Compound  Symmetry  Method  ECT (VB → 4f) [eV]  Hubbard-I lanthanide valency
CuEuO2  R-3m, no. 166  the Hubbard-I limit (on PBEsol, with multiplets scaled to measurement)  2.33  3